In3Al2P3As2 (R3m), -3.6% biaxial strain in the (0001) plane by PBEsol => volume 23.2 Å³ per atom
cubic PdTaF6 (Fm-3m, #225), at 2 GPa by SOGGA => volume 18.4 Å³ per atom
rhombohedral HgZn3S3Te (R3m, #160), biaxial ε∥ = -0.8%, (0001) plane by PET-MAD-S 1.6 (machine-learned potential) => volume 22.7 Å³ per atom
orthorhombic PbZn2O3 (Immm, #71) by PBEsol => volume 12.5 Å³ per atom
Y5PAs4 (Immm) by r²SCAN => volume 24.3 Å³ per atom
tetragonal HfMn2Al5 (I4/mmm, #139) by PBEsol => volume 14.7 Å³ per atom
tetragonal ZrTi2N3 (I4/mmm, #139), -1.5% axial strain in the [110] direction by PBEsol => volume 10.2 Å³ per atom
thoreaulite (Ta2SnO6), biaxial ε∥ = -1.5%, (010) plane by PBEsol => volume 12.7 Å³ per atom [lab value: unstrained Ta2SnO6 (Cc): volume = 12.85 Å³/atom (diffraction)]
Ga5Al2N7 (Imm2), Imm2 order with 48% unlike pairs by PBEsol => volume 11.1 Å³ per atom
monoclinic C6NH6Br3 (P21/m, #11) by MACE-MPA-0+D3(BJ) (machine-learned potential) => volume 14.6 Å³ per atom [lab value: volume = 14.00 Å³/atom (133 K, diffraction)]
rhombohedral ScCr2AlO6 (R3, #146) by rigid-ion Morse (force field) => volume 9.9 Å³ per atom
ReO3-type ScF3, -2% axial strain in the [110] direction by LDA => volume 15.5 Å³ per atom [lab value: unstrained ScF3 (Pm-3m): volume = 16.15 Å³/atom (300 K, diffraction)]